DFT results

Formula, Symmetry, System, Theory, Remark, Result, experiment
LaCoAuGa2, P4/nmm, -, HSEsol, -, density of states within about 0.2 eV of the Fermi level 0.554 states/eV per atom, -
ordered Sc0.5In0.25Ga0.25N, Ima2, at 7.5 GPa, r2SCAN, -, volume 13 Å³/atom, -
BaPb5, P6/mmm, -, mBEEF, doubtful: it includes the strain energy of another functional's geometry, energy of formation -0.3 eV/atom, -
Ti2FeN, P63/mmc, on the lattice of Hf2FeN, PBEsol, -, mean distance to the nearest neighbour 2.310 Å; mean distance from the Ti site to its 3 nearest neighbours 2.166 Å, -
Y3Sb2Se, Immm, -, SG4, -, density of states within about 0.2 eV of the Fermi level 0.294 states/eV per atom, -
PdAl6, P4/mmm, -, HSE06, -, density of states within about 0.2 eV of the Fermi level 0.305 states/eV per atom, -
Al7P2As3Bi2, R3m, -0.8% biaxial strain in the (0001) plane, SG4, -, volume 24 Å³/atom, -
Y2CoNi4Si3, P-4m2, -, r2SCAN, -, density of states within about 0.2 eV of the Fermi level 0.626 states/eV per atom; spin polarisation near the Fermi level -11.71 %; largest spin moment on one atom 1.935 μB, -
VAu, P4/mmm, -, WC, -, net moment 0.0 μB/atom, -
InAl5As4P2, P3m1, at 2 GPa, PBEsol, -, onset of strong absorption (10 per μm) 2.718 eV; reflectance at 589 nm 33.22 %; refractive index at 589 nm 3.720; extinction coefficient at 589 nm 0.075; refractive index at 193 nm 1.156; extinction coefficient at 193 nm 2.650, -
Mo4AlSn, I422, -, HSE06, -, lowest optical phonon at the zone centre (negative if imaginary) 76.15 cm⁻¹, -
GdCdGa, P63/mmc, -, PBEsol, -, volume 22 Å³/atom, -
NaCl3, R-3m, -, HSE06, -, calculated band gap 3.6 eV, -
Mn5Co6Si, Immm, +1.5% biaxial strain in the (001) plane, PBEsol, doubtful, energy relative to the unstrained cell 6.757 meV/atom, -
Cs2TiF2Cl4, C2/m, -, HSE06+BSE, -, binding energy of the lowest direct exciton 2.070 eV; energy of the lowest bright exciton 1.679 eV, -
NiWO4, P2/c, -, HSEsol, -, largest spin moment on one atom 1.718 μB, "ordered moment 2.25 μB (for Ni, by neutron diffraction, on a single crystal)"